Simulation summary

r2SCAN predicts that tetragonal Nb$_5$Ni$_2$ (I4/mmm, tetragonal) (4 GPa) has an a of 3.203 Å, a c-axis lattice parameter of 21.29 Å, a density of 8.848 g/cc, an average nearest-neighbor distance ⟨d$_{NN}$⟩ of 2.681 Å, a min. Ni–1NN distance of 2.590 Å and a longest Ni bond length in the first coordination shell of 2.619 Å.
HSE06 gives trigonal CaRhO$_6$Br (P312, trigonal) (biaxially strained by +2.4% in the (0001) plane) an a of 5.132 Å, a c-axis lattice parameter of 4.927 Å, a density of 4.712 g/cc, an average nearest-neighbor distance ⟨d$_{NN}$⟩ of 1.906 Å, a min. Ca–1NN distance of 2.391 Å and a longest Ca bond length in the first coordination shell of 2.391 Å.
r2SCAN predicts that tetragonal BaAu$_2$Al$_2$ (P4/nmm, tetragonal) (0.5 GPa) has an a of 4.609 Å, a c-axis lattice parameter of 10.60 Å, a density of 8.632 g/cc, an average nearest-neighbor distance ⟨d$_{NN}$⟩ of 2.817 Å, a min. Au–1NN distance of 2.632 Å and a longest Au bond length in the first coordination shell of 2.705 Å.
PBEsol predicts that tetragonal Ta$_2$MnPd$_9$ (P4/mmm, tetragonal) has an a of 3.899 Å, a c-axis lattice parameter of 11.69 Å, a density of 12.84 g/cc and an average nearest-neighbor distance ⟨d$_{NN}$⟩ of 2.704 Å.
In experiments on C18H10Cl2O2S2 (P-1), a = 3.861, b = 8.825, c = 11.232 Å (single crystal, 130 K, single-crystal X-ray diffraction, on the paper's own axes). r2SCAN+D3(BJ) predicts that C18H10Cl2O2S2 (P-1) (at 8 GPa) has an a of 3.376 Å, a lattice parameter b of 8.189 Å, a c-axis lattice parameter of 10.68 Å, a density of 2.224 g/cc, an average nearest-neighbor distance ⟨d$_{NN}$⟩ of 1.259 Å and a min. O–1NN distance of 1.225 Å.
In experiments on CdSnP2 (I-42d), a = 5.9, c = 11.52 Å and the density is 4.853 g/cm³ (chalcopyrite, X-ray). HSE06 gives chalcopyrite CdSnP$_2$ (I$\bar{4}$2d, tetragonal) an a of 5.932 Å, a c-axis lattice parameter of 11.58 Å, a density of 4.776 g/cc, an average nearest-neighbor distance ⟨d$_{NN}$⟩ of 2.532 Å, a min. Cd–1NN distance of 2.582 Å and a longest Cd bond length in the first coordination shell of 2.582 Å.
HSE06 gives rhombohedral ordered Mg$_{0.25}$Hg$_{0.5}$Zn$_{0.25}$Te (R3m, rhombohedral) (R3m configuration, 20% heteroatomic pairs) an a of 4.549 Å, a c-axis lattice parameter of 44.65 Å, a density of 6.234 g/cc and an average nearest-neighbor distance ⟨d$_{NN}$⟩ of 2.766 Å.
PBEsol predicts that tetragonal Mo$_4$CrMn$_3$ (P4/mmm, tetragonal) has an a of 2.963 Å, a c-axis lattice parameter of 11.83 Å, a density of 9.597 g/cc and an average nearest-neighbor distance ⟨d$_{NN}$⟩ of 2.560 Å.